First-principles data

Task: estimate the PBEsol+D3(BJ) result for a sheet of tetradymite-type Sb2SeTe2 [R-3m] (2 layers).
Answer: IP 4.77 eV

Q: What does PBEsol+D3 give for NaLi3C4 [Pmm2, #25]?
A: The calculated width of the largest electronic gap close to EF is 3.201 eV and the calculated E_LUMO − E_HOMO is 3.201 eV.

Task: estimate the PBE result for the (100) face of ScGaO3 [C2/m, #12] (6.3 Å film).
Answer: surface energy σ 0.47 J m-2

Q: What does r2SCAN give for the (11-20) face of α-MoB2 (7.6 Å film)?
A: The mean NN distance is 1.941 angstrom, the distance between the top and bottom atomic planes of the slab is 6.169 angstrom and the smallest interatomic separation is 1.687 angstrom.

Task: estimate the rev-vdW-DF2 result for a free-standing 2D crystal of SnCuS2 [P4mm, #99] (2 layers).
Answer: mean NN distance 2.417 angstrom, thickness t measured between outermost atomic centres 5.802 angstrom and average interlayer spacing 4.056 angstrom

Q: What does SevenNet-l3i5 (machine-learned potential) give for SnGe3Se2Te2 [Pm, #6]?
A: The bulk modulus is 31 GPa.

Task: estimate the PET-OMat-S (machine-learned potential) result for the neutral V_B defect (site 1 of 2) in FeCoB2 [Pmn2_1, #31] (32-atom cell, from the pure elements).
Answer: formation enthalpy 1.15 eV

Task: estimate the PBEsol result for a free-standing 2D crystal of Ta3MoS8 (remark: doubtful: the cell and its end members may not have kept one structure).
Answer: E_mix (reference: MoS2 and TaS2 sheets of the same type) 9.928 meV atom⁻¹

Q: What does r2SCAN give for the Mg_In defect (site 1 of 4) in In4AlAsSb4 [Cm, #8] (1 in 12)?
A: The unit-cell parameter a is 7.791 angstrom, the cell length b is 4.500 angstrom, the cell parameter along the c axis is 18.73 angstrom, the average nearest-neighbor distance at the 4-coordinate dopant site is 2.771 angstrom and the per-atom volume change ΔV/V0 is -0.684 %.

Q: What does PBE give for Hf3ZrGe4Si4 [C222, #21]?
A: The calculated band-gap energy is 0.00 eV.

Task: estimate the PBE+D3(BJ) result for the (100) face of LiMgAs [P4/nmm, #129] (7.9 Å film).
Answer: E_vac − E_CBM 3.31 eV

Q: What does PBEsol give for the (0001) surface of C40 CrSi2 [P6222] (8.4 Å film)?
A: The surface energy σ is 2.15 J m-2.

Q: What does HSE06@PBE give for the (110) face of GeSiO4 [C222_1, #20] (15.2 Å film)?
A: The calculated minimum direct energy gap is 6.042 eV.

Task: estimate the PBE+D3(BJ) result for a free-standing 2D crystal of BiSbTe3 [P2_1/m, #11] (1 layer).
Answer: E_vac − E_CBM 4.21 eV

Task: estimate the revPBE+D3(BJ) result for NaBiS2 [R-3m, #166].
Answer: calculated minimum direct energy gap 1.679 eV
When NaBiS2 (alloy, Fm-3m) is measured, the band gap is 1.4 eV (nanostructure, optical absorption).

Task: estimate the PBE result for the (110) face of body-centered cubic Mo (8.9 Å film).
Answer: mean NN distance 2.664 angstrom, distance between the top and bottom atomic planes of the slab 6.540 angstrom and smallest interatomic separation 2.664 angstrom

Q: What does PBE give for the neutral V_Al defect in InAlN2 [P3m1, #156] (36-atom cell, from the pure elements)?
A: The formation enthalpy is 8.15 eV.

Task: estimate the LDA result for the (0001) face of Li3Ga2 [R-3m, #166] (4.6 Å film) (remark: doubtful).
Answer: work function 2.29 eV

Q: What does SCAN give for a (10-10)-cut slab of CV2 (about 10 Å thick, with W for the outermost V)?
A: The work function is 4.07 eV.

Task: estimate the PET-MAD-S 1.6 (machine-learned potential) result for W3MoGe3Si5 [Cm].
Answer: isotropic shear modulus μ (Hill approximation) 156.0 GPa, aggregate Young's modulus Y (VRH) 366.9 GPa and ν_VRH 0.176

Task: estimate the SCAN result for HfZrNb2N4 [Pmm2, #25] (remark: doubtful: it includes the strain energy of another functional's geometry).
Answer: mixing energy relative to HfNbN2 and ZrNbN2 in the P-6m2 structure 0.621 meV atom⁻¹

Q: What does PBE give for TiPtGe2 [Pmc2_1, #26]?
A: The formation energy per atom is -0.45 eV/atom.

Task: estimate the PBEsol result for the neutral W_Mo defect in W2MoN3 [P-6m2, #187] (24-atom cell).
Answer: density of electronic states g(E) within roughly 0.4 eV on either side of the Fermi level 0.470 states/eV per atom

Q: What does MACE-MPA-0 (machine-learned potential) give for the (101) face of Co2B [I4/mcm, #140] (6.5 Å film)?
A: The surface energy σ is 2.69 J m-2.